Within PBEsol, trigonal SrCrF6 [P312] is found to have a formation enthalpy of -3.03 eV atom⁻¹.

Within HSE06, BaFe2C2 [I4/mmm] (-1.5% biaxial strain in the (001) plane) is found to have a DOS within ~0.2 eV of EF of 0.279 states/eV per atom, a strain energy Es of 8.512 meV atom⁻¹ and a mean biaxial stress (tension positive) of -6.468 GPa.

Within r2SCAN, triclinic In4S2Te3Se [P1] is found to have an average volume per atom of 32.9 Å³ per atom.

In the lab, unstrained PdTe (P63/mmc) shows a volume of 21.17 Å³/atom (diffraction). kotulskite (PdTe) [P63/mmc] (+1% biaxial strain parallel to (0001)) was studied in rev-vdW-DF2, where its average volume per atom equals 22.7 Å³ per atom.

SrMgCu2Ag2 [P-3m1] was studied in PET-OMAD-S (machine-learned potential), where its elastic tensor component C44 equals 16.98 GPa, its Hill-averaged Poisson ratio equals 0.329, its aggregate compressional wave velocity VP equals 3.678 km/s, its transverse acoustic velocity vT in polycrystalline form equals 1.856 km/s and its Debye temperature from elastic constants equals 228.2 K.

Within optB88-vdW, orthorhombic Ag3Sn [Pmm2] (remark: doubtful) is found to have an average band velocity magnitude at EF of 9.649 10⁵ m/s.

cubic HfNiCuIn [F-43m] was studied in PBEsol, where its elastic tensor component C44 equals 86.71 GPa, its Hill-averaged Poisson ratio equals 0.329, its aggregate compressional wave velocity VP equals 4.508 km/s, its transverse acoustic velocity vT in polycrystalline form equals 2.276 km/s and its Debye temperature from elastic constants equals 306.2 K.

orthorhombic NbMo2C [Cmcm] was studied in PBEsol (remark: without LO-TO splitting), where its highest optical phonon frequency at Γ equals 516 cm⁻¹.

Within MACE-MPA-0 (machine-learned potential), tetragonal YMn2Ga2C [P4/mmm] ([100] axis strained by -3%, remaining dimensions unchanged) is found to have a softest optical mode frequency at q = 0 (negative if unstable) of -40.96 cm⁻¹.

When Cd2ZnSe3 (alloy, P63mc) is measured, the band gap is 1.99 eV (295 K, photoluminescence). Cd2ZnSe3 [Cc] was studied in DD-PBE0, where its calculated smallest direct gap equals 1.635 eV.

InAl3Sb2As2 [Cm] (+1.6% biaxial strain in the (010) plane) was studied in HSE06, where its calculated E_gap equals 0.43 eV.

Within LDA, B2 TiCo [Pm-3m] (+2% biaxial strain parallel to (110)) (remark: doubtful) is found to have a strain energy Es of 6.439 meV atom⁻¹ and a mean biaxial stress (tension positive) of 4.391 GPa.

monoclinic Mg2CdHgSe4 [Pm] (in the Mg2CdHgTe4 lattice) was studied in rVV10, where its calculated smallest direct gap equals 0.582 eV.

monoclinic Ag2Cu3Al2 [C2/m] ([001] axis strained uniaxially by -1%) was studied in optB88-vdW, where its calculated E_gap equals 0.00 eV.

Within PBEsol, tetragonal Mg2TeSe [P4/mmm] (superlattice with a 1 + 1 repeat) is found to have a calculated E_gap of 0.71 eV.

Within PET-MAD-S 1.6 (machine-learned potential), tetragonal Zr5Cd [P4/mmm] is found to have an elastic tensor component C44 of 50.20 GPa, a Hill-averaged Poisson ratio of 0.357, an aggregate compressional wave velocity VP of 3.925 km/s, a transverse acoustic velocity vT in polycrystalline form of 1.849 km/s and a Debye temperature from elastic constants of 218.3 K.

Measurements on unstrained MgTe (β, wurtzite, P63mc) find a band gap of 3.49 eV (direct). wurtzite MgTe [P63mc] ([11-20] axis strained uniaxially by -3%) was studied in DD-PBE0, where its calculated smallest direct gap equals 3.573 eV.

Within LDA, MgHg2ZnTe4 [R3m] is found to have an electron effective mass m* of 0.03 m_e.

Within r2SCAN, monoclinic ScAg3As2O8 [C2/m] ([010] axis strained uniaxially by +1%) is found to have a calculated smallest direct gap of 1.639 eV.

Within PET-OMat-S (machine-learned potential), monoclinic LaAuS2 [P21/m] ([100] axis strained uniaxially by +1.2%) (remark: doubtful) is found to have an average volume per atom of 31.8 Å³ per atom.

Experiment gives NaIO3 (orthorhombic, Pnma) a refractive index of 1.58 (at 589 nm, least principal value). Within HSE06+BSE, hexagonal NaIO3 [P63] is found to have an electron–hole binding energy of the lowest direct excitonic state of 2.081 eV, a photon energy of the first optically allowed exciton resonance of 3.620 eV and a n_BSE(589 nm) of 1.864.

Within DD-r2SCANH, rhombohedral SrCa2TeO6 [R-3] is found to have a calculated smallest direct gap of 7.274 eV.

Within rev-vdW-DF2, trigonal ZnGeSe2 [P3m1] is found to have an elastic tensor component C13 of 29.33 GPa, an elastic tensor component C33 of 70.47 GPa, an elastic tensor component C44 of 22.47 GPa and a Hill-averaged Poisson ratio of 0.284.

Measurements on ZrP (Fm-3m) find a volume of 18.30 Å³/atom (diffraction). Within PBEsol, ZrP [Fm-3m] is found to have an average volume per atom of 17.9 Å³ per atom.

Within PBEsol, orthorhombic CaMgO2 [Pmmn] (+1.6% biaxial strain parallel to (001)) is found to have an average volume per atom of 11.8 Å³ per atom.

Within PBEsol, trigonal KNaCu2Te2 [P-3m1] is found to have an elastic tensor component C13 of 13.09 GPa, an elastic tensor component C33 of 31.47 GPa, an elastic tensor component C44 of 13.03 GPa, a Hill-averaged Poisson ratio of 0.254, an aggregate compressional wave velocity VP of 3.569 km/s and a transverse acoustic velocity vT in polycrystalline form of 2.051 km/s.

tetragonal TiNbRu6 [P4/mmm] was studied in LDA (remark: doubtful: it includes the strain energy of another functional's geometry), where its formation enthalpy equals -0.15 eV atom⁻¹.

hexagonal CaCo3SnGe [P-6m2] was studied in PET-OMat-S (machine-learned potential), where its bulk modulus K equals 108 GPa.

monoclinic HgZn2CdSSe3 [Cm] (+1.5% biaxial strain parallel to (001)) was studied in AM05, where its average volume per atom equals 25.0 Å³ per atom.

SrCaPt3Cu [R3m] was studied in HSE06, where its average volume per atom equals 18.9 Å³ per atom.

tetragonal Ti2HfVGe2 [P-4m2] was studied in PET-MAD-S 1.6 (machine-learned potential) (remark: without LO-TO splitting), where its highest optical phonon frequency at Γ equals 305 cm⁻¹.

Within r2SCAN, rhombohedral Au3Al [R-3m] (remark: doubtful) is found to have an average band velocity magnitude at EF of 7.286 10⁵ m/s.